Simulation summary

Q: What does PET-OMAD-S (machine-learned potential) give for Sr6CaLa7 in Pm, no. 6?
A: The volume is 40.9 Å^3/atom.

Q: What does MACE-MPA-0 (machine-learned potential) give for Mg2HfTiO6 in P4/mmm, no. 123?
A: The shear modulus (VRH average) is 71.64 GPa, the Hill-averaged Young's modulus is 190.2 GPa, the elastic stiffness coefficient c11 is 275.2 GPa, the elastic stiffness coefficient c12 is 178.7 GPa, the elastic stiffness coefficient c13 is 100.6 GPa and the elastic stiffness coefficient c33 is 346.6 GPa.

Q: What does TPSS give for a (110)-oriented surface of orthorhombic tridymite (SiO2) in C222_1, no. 20 (13.2 Å thick film)?
A: The electron affinity (EA) is 4.75 eV.
Experimentally, SiO2 (amorphous) has an electron affinity of 0.9 eV (300 K, approximate).

Task: estimate the GGA-PBE result for the (100) surface of CoNiSi2 in Pmn21 (4.8 Å film).
Answer: surface energy per unit area 1.95 J m⁻²

Task: estimate the revPBE result for a (110)-oriented surface of rock-salt TiN in Fm-3m, no. 225 (8.9 Å thick film) (remark: doubtful: it includes the strain energy of another functional's geometry).
Answer: surface energy per unit area 2.39 J m⁻²

Q: What does GGA-PBEsol give for HfZrO4 in P-4m2?
A: The ε(0) is 56.3.
Experiment gives Hf0.5Zr0.5O2 (orthorhombic Pca2_1 (ferroelectric), Pca21) a static permittivity of 32 (film, 10 nm, 300 K, capacitance-electric field measurement).

Q: What does GGA-PBE give for Ta3SeS3 in Cm, no. 8?
A: The ΔHf is -0.87 eV per atom.

Task: estimate the PET-OMat-S+D3(BJ) (machine-learned potential) result for Mg substituting for Al (next to 3 As and 1 P) in Al2PAs in R3m, no. 160 (biaxially strained by +0.5% in the (0001) plane ({111} in cubic notation), substituted fraction 1/14).
Answer: substitution energy E_sub 0.87 eV

Task: estimate the GGA-PBEsol result for a neutral Ge vacancy in alpha-GeTe in R3m (under -1.5% of biaxial strain in the (0001) plane, 32-atom cell).
Answer: average outward breathing displacement of the defect's nearest neighbours -0.010 Å and maximum atomic displacement in the host lattice 0.134 Å

Task: estimate the GGA-PBE result for a (100)-oriented surface of CoCuAl in I4mm, no. 107 (7.2 Å thick film).
Answer: surface energy per unit area 2.09 J m⁻²

Task: estimate the GGA-PBE result for the (001) surface of Mg2Zn in C2/c (12.4 Å film).
Answer: calculated band-gap energy 0.00 eV

Task: estimate the PET-MAD-S 1.6 (machine-learned potential) result for a neutral Lu-site vacancy in L21 LuAu2In (32-atom cell, chemical potentials of the pure elements).
Answer: E_form 2.74 eV

Task: estimate the r²SCAN result for Ga substituting for Sn in SnSi3 in Pmma, no. 51 (25% Ga doping).
Answer: lattice parameter a 3.856 Å, b-axis length 8.088 Å, unit cell dimension c 5.760 Å, mean dopant-site bond length (CN = 4) 2.544 Å and relative change in volume per atom -2.947 %

Task: estimate the HSE06@PBE result for W4Se7S in R3m, no. 160.
Answer: calculated direct band gap 1.849 eV

Q: What does GGA-PBE give for a neutral Rh vacancy in RuRhAl2 in P4/mmm (32-atom cell) (remark: doubtful)?
A: The density of states within about 0.4 eV of the Fermi energy is 0.406 states/eV per atom.

Q: What does GGA-PBE give for Ni substituting for Pt in PtAg in P-6m2, no. 187 (12.5% Ni doping)?
A: The density of states within about 0.4 eV of the Fermi energy is 0.579 states/eV per atom.

Q: What does r²SCAN give for a (100)-oriented surface of ZrLi in P4/nmm, no. 129 (4.5 Å thick film) (remark: doubtful: it includes the strain energy of another functional's geometry)?
A: The surface energy per unit area is 1.28 J m⁻².

Q: What does r²SCAN give for Nb substituting for Ti in Ti4GaAl3 in Pmmm (1 in 16)?
A: The density of states within about 0.4 eV of the Fermi energy is 0.726 states/eV per atom.

Task: estimate the GGA-PBEsol result for a (100)-oriented surface of InGaSb2 in Pmn2_1, no. 31 (8.9 Å thick film).
Answer: ionization energy 4.80 eV

Q: What does MACE-MPA-0 (machine-learned potential) give for S substituting for N in Zr2CN in P4/mmm (1 in 8)?
A: The substitution energy E_sub is 1.26 eV.

Task: estimate the r²SCAN result for ZrN in P6_3/mmc, no. 194 (remark: doubtful).
Answer: avg. Fermi velocity vF 4.755 10⁵ m/s

Task: estimate the GGA-PBE result for TiNb3C2N2 in P-6m2.
Answer: calculated band-gap energy 0.00 eV

Task: estimate the RPBE result for a (001)-oriented surface of cubic TaC (13.4 Å thick film).
Answer: density of states within about 0.2 eV of the Fermi energy 0.281 states/eV per atom

Q: What does DFT-LDA give for an ultrathin sheet of WMoS4 in C2/m, no. 12 (1 ML)?
A: The calculated band-gap energy is 1.81 eV.
Experiment gives WMoS4 (alloy, P63/mmc) a band gap of 2.2 eV (1 layer, 300 K, scanning tunnelling spectroscopy).